Computed values

| Compound | Space group | Case | lab value | Method | V/N [Å³/atom] |
|---|---|---|---|---|---|
| ordered Cd$_{0.4}$Mg$_{0.6}$S$_{0.2}$Se$_{0.8}$ | #160 | - | - | r2SCAN meta-GGA | 26.6 |
| NaPt$_{2}$Se$_{3}$ | #166 | - | - | DFT (PBEsol) | 22.7 |
| YZrInGa | #216 | - | - | DFT (PBEsol) | 21.8 |
| ordered Hf$_{0.5}$ZrTi$_{0.5}$N | #38 | - | - | N12 | 14.5 |
| YPd | #63 | - | - | OFR2 | 21.8 |
| MoTlOCl4 | C2 | +0.75% biaxial strain in the (100) plane | - | r2SCAN+rVV10 | 23.7 |
| In3BN3P | P3m1 | +2% biaxial strain in the (11-20) plane | - | r2SCAN+SOC | 15.2 |
| Be$_{5}$Pt | #216 | (001) plane strained biaxially by -2.4% | - | MS0 | 8.4 |
| 1T-PdSe$_{2}$ | - | P = 15 GPa | PdSe2 (Pbca) at ambient pressure: volume = 21.20 Å³/atom (diffraction) | r2SCAN meta-GGA | 17.3 |
| TiS | #194 | - | volume = 15.18 Å³/atom (diffraction) | r2SCAN meta-GGA | 14.8 |
| delafossite PtCoO$_{2}$ | - | (0001) plane strained biaxially by -1.2% | - | vdW-DF-cx | 10.0 |
| VNi5 | C2/m | +1.5% uniaxial strain along [001] | - | PET-OMat-S (machine-learned potential) | 11.1 |